1. ordered HfS1.5Se0.5 [P-3m1]: rVV10 cell volume per atom 23.5 Å3/atom
2. Ba4Hf3O10 [I4/mmm], at 8 GPa: MACE-MPA-0+D3(BJ) (machine-learned potential) cell volume per atom 14.8 Å3/atom
3. ordered Mg2.5Cd0.5Zn2Sn [I4/mmm], ε_biax = +1.6% in the (001) plane: DFT (r2SCAN) cell volume per atom 19.8 Å3/atom
4. NaLi5Cl3Br3 [P1]: DFT (r2SCAN) cell volume per atom 24.0 Å3/atom
5. Mn2Fe2N [P4/mmm]: MACE-MPA-0 (machine-learned potential) cell volume per atom 10.4 Å3/atom
6. Ba2Sb2O5 [P21/c]: DFT (PBEsol) cell volume per atom 17.4 Å3/atom
7. MoF3 [R-3c]: DFT (r2SCAN) (remark: not the ground state) cell volume per atom 13.8 Å3/atom [expt.: volume = 14.10 Å³/atom (diffraction)]
8. BaSr3Ca2O6 [C2/m]: SevenNet-l3i5+D3(BJ) (machine-learned potential) cell volume per atom 16.8 Å3/atom
9. CdGaSbTe [R3m]: DFT-LDA cell volume per atom 30.2 Å3/atom
10. Hf2Ge [I4/mcm]: BEEF-vdW cell volume per atom 19.4 Å3/atom
11. LaCoNiAs2 [I-4m2]: hybrid DFT (HSE06) (remark: doubtful) cell volume per atom 17.7 Å3/atom
12. NiAuTe [P4/nmm]: DFT-LDA cell volume per atom 17.5 Å3/atom